Calculated properties

Zr₂Ag in No. 139, +2% uniaxial strain along [100] / GGA-PBEsol / density of states within about 0.2 eV of the Fermi level 0.587 states/eV per atom / mean Fermi velocity 4.060 10⁵ m/s
FeB-type LaSi in Pnma / WC / density of states within about 0.2 eV of the Fermi level 0.902 states/eV per atom
HfWO₅ in No. 31 / GGA-PBE / energy of formation -2.7 eV/atom
Ba₂TiTaO₆ in No. 123, -1.2% biaxial strain in the (100) plane / GGA-PBE / density of states within about 0.2 eV of the Fermi level 0.205 states/eV per atom
Co₃NiSi₈ in No. 47, +3% biaxial strain in the (001) plane, other dimensions held / GFN1-xTB (tight binding) / energy relative to the unstrained cell 23.19 meV/atom / mean in-plane stress, positive in tension 7.870 GPa
Cd2Sn2SeTe3 in P4/mmm / MACE-MPA-0 (machine-learned potential) / volume 29 Å³/atom
Ni₃PdGe₄ in No. 6 / SevenNet-0 (machine-learned potential) / volume 14 Å³/atom
MgS2 in R-3m, started as R-3m / GGA-PBE (remark: doubtful) / mean electronic relative permittivity 6.031 / long-wavelength refractive index (mean over directions) 2.456
HgS in No. 154 / GGA-PBE / lowest optical phonon at the zone centre (negative if imaginary) 33.89 cm⁻¹
Hf3SiO8 in Immm, +0.8% uniaxial strain along [010] / GGA-PBEsol / energy relative to the unstrained cell 0.901 meV/atom / uniaxial stress, positive in tension 3.456 GPa
Pb₂NbSnO₆ in No. 123 / r²SCAN / density of states within about 0.2 eV of the Fermi level 0.312 states/eV per atom
VO in No. 166 / PBEsol+U / largest spin moment on one atom 2.531 μB
epsilon-FeSi-type NiSi / MACE-MPA-0 (machine-learned potential) / bulk modulus 188 GPa; vs observed: bulk modulus = 161 GPa (powder, diamond anvil cell XRD at room temperature)
Rb₂TeCl₃I₃ in No. 160 / PET-OMat-S (machine-learned potential) (remark: without LO-TO splitting) / top optical phonon 229 cm-1
HgSO₄ in No. 31 / GGA-PBE (remark: doubtful) / hole mass (harmonic mean over directions) 1.500 m_e
Ag2CuAl2 in Immm / GGA-PBE / volume 16 Å³/atom
ordered Hf₀.₅Zr₀.₅O₂ in No. 65 / SevenNet-l3i5+D3(BJ) (machine-learned potential) / energy of formation -3.5 eV/atom
La₂ScGaO₆ in No. 225 / GGA-PBEsol / energy of formation -3.1 eV/atom
paraelectric LiNbO₃ in No. 167, at 16 GPa / GLLB-SC / mean electron mass 0.82 m_e
Li₂Dy₃Ni₂ in No. 57 / GGA-PBE / lattice constant a 5.470 Å / lattice constant b 7.175 Å / lattice constant c 14.49 Å
Sn₂GePb in No. 25, +1.2% shear strain between [010] and [001] / r²SCAN / density of states within about 0.2 eV of the Fermi level 0.101 states/eV per atom
Ir₂NiSi₆ in No. 164 / LDA / calculated band gap 0.0 eV
MgGe₂ZnO₄ in No. 156 / SCAN / mean electron mass 0.94 m_e
ReTe₂ in No. 62 / r²SCAN+D3(BJ) / density of states within about 0.4 eV of the Fermi level 0.515 states/eV per atom
TiGe in No. 216, on the lattice of PbGe / GGA-PBE / shear modulus (Hill average) 9.27 GPa / Young's modulus (Hill average) 22.76 GPa / elastic constant C11 25.42 GPa / elastic constant C12 8.15 GPa / elastic constant C44 9.72 GPa
In₂GaPAs₂ in No. 71 / GGA-PBE / calculated band gap 0.0 eV
TlAl₂CSb in No. 99 / rev-vdW-DF2 / energy of formation 0.3 eV/atom
ScCuS₂ in No. 156, at 3 GPa / PET-MAD-S 1.6 (machine-learned potential) / volume 18 Å³/atom; vs observed: ScCuS2 (P3m1) at ambient pressure: volume = 18.40 Å³/atom (diffraction)
AuScSn2O6 in Pmm2 / GGA-PBE / calculated band gap 0.6 eV
Y2ScInN4 in Cm, +1% biaxial strain in the (001) plane / PET-OMAD-S (machine-learned potential) / volume 13 Å³/atom
Sr3HfTi2O9 in P4/mmm, +1% biaxial strain in the (100) plane / GGA-PBEsol / hole mass (harmonic mean over directions) 1.751 m_e / energy relative to the unstrained cell 2.832 meV/atom / mean in-plane stress, positive in tension 3.817 GPa
MgO in P63mc / HSE / calculated smallest direct gap 5.060 eV; vs observed: MgO (NaCl type, Fm-3m): band gap = 8.0 eV